Computed values

orthorhombic Fe$_2$BaSe$_3$ (space group #62) by DFT-PBE -> longitudinal speed of sound 3.07 km/s, transverse speed of sound 1.67 km/s, Debye temperature 187 K; vs observed: Debye temperature 183 K (polycrystal, calorimetric, T^3 term of a T^3 + T^5 fit to low-temperature heat capacity)
cubic niobium iron antimonide (space group #216) by r²SCAN0 -> volume 18.1 Å³/atom
mullite-type Mn$_2$BiO$_5$ by DFT-PBEsol -> bulk modulus 157 GPa; vs observed: bulk modulus 138 GPa (synchrotron powder XRD in diamond anvil cell)
rock-salt cobalt(II) oxide by optB88-vdW (remark: the mean of the levels into which its lower symmetry splits it; the same as its TO mode, since it is a metal in this method) -> LO phonon at Γ 358 cm⁻¹; vs observed: zone-centre LO phonon 520 cm⁻¹ (rock-salt, neutron scattering)
Sr(N3)2 (space group Fddd) by r²SCAN0 -> energy of formation -0.15 eV/atom; vs observed: formation enthalpy 8.8 kJ/mol (298 K)
L12 AlZr$_3$ by revPBE+D3 -> spin moment of Zr 0.00 μB
cubic Al$_2$Ca$_3$Si$_3$O$_{12}$ (space group #230) by DFT-PBE -> lattice constant a 11.962 Å; vs observed: a = 11.85 Å (garnet, synthetic, anhydrous)
trigonal rubidium hexafluorozirconate (space group #164) by rev-vdW-DF2 -> volume 17.3 Å³/atom; vs observed: volume 17.60 Å³/atom (diffraction)
orthorhombic chromium monoboride by rVV10 -> spin moment of Cr 0.00 μB
tetragonal barium tungstate by r²SCAN, Reuss's bound at 300 K -> bulk modulus 60 GPa; vs observed: bulk modulus 57 GPa (scheelite, powder x-ray diffraction under pressure)
MgCu2-type Ni$_2$Sc by PET-OMat (a learned potential that was trained on PBE), at its own relaxed structure and not DFT's -> volume 13.7 Å³/atom; vs observed: volume 13.72 Å³/atom (diffraction)
cubic Ir$_2$Ce (space group #227) by rev-vdW-DF2 -> lattice constant a 7.585 Å; vs observed: a = 7.571 Å (C15 Cu2Mg type)
Pd2Al (space group Pnma) by revTPSS -> lattice constant a 5.381 Å, lattice constant b 4.058 Å, lattice constant c 7.780 Å
K3Cu3Th2S7 (space group Cmcm) by DFT-PBEsol -> volume 22.9 Å³/atom; vs observed: K3Cu3Th2S7 (Pbcn): volume 23.32 Å³/atom (273 K, diffraction)
MAX-phase GaTi$_2$N by BLYP -> volume 13.6 Å³/atom
orthorhombic bismuth tantalate (space group #52) by BEEF-vdW -> volume 14.5 Å³/atom; vs observed: volume 13.72 Å³/atom (diffraction)
orthorhombic GaY (space group #63) by DFT-r2SCAN -> lattice constant a 4.321 Å, lattice constant b 10.866 Å, lattice constant c 4.071 Å; vs observed: a = 4.302, b = 10.86, c = 4.073 Å (on the paper's own axes)
klockmannite copper(II) selenide by DFT (LDA) -> energy of formation -0.09 eV/atom; vs observed: formation enthalpy -39.6 kJ/mol, or -0.205 eV per atom (at 298 K, by calorimetry)
Ir3Ge7-type molybdenum antimonide by HSEsol -> lattice constant a 9.476 Å; vs observed: a = 9.569 Å (cubic Ir3Ge7-type, 300 K, powder X-ray diffraction)
MgNb2O6 (space group Pbcn) by RPBE -> electronic permittivity 4.78
calcite-type iron carbonate by HSE06+D3 (remark: D3 may have made this false; in its own antiferromagnetic order) -> net moment 0.00 μB/atom
gamma-silver tungstate by LAK -> lattice constant a 9.479 Å; vs observed: a = 9.35 Å (powder)
skutterudite rhodium triantimonide by vdW-DF2 -> isotropic shear modulus 41.2 GPa, isotropic Young's modulus 102 GPa, isotropic Poisson's ratio 0.234, elastic constant C11 129 GPa, elastic constant C12 31.4 GPa, elastic constant C13 31.4 GPa
Rh (space group Fm-3m) by optB88-vdW -> longitudinal speed of sound 6.13 km/s, transverse speed of sound 3.49 km/s, Debye temperature 476 K; vs observed: longitudinal speed of sound 6.194 km/s (298 K), transverse speed of sound 3470 m/s, Debye temperature 480 K (fcc)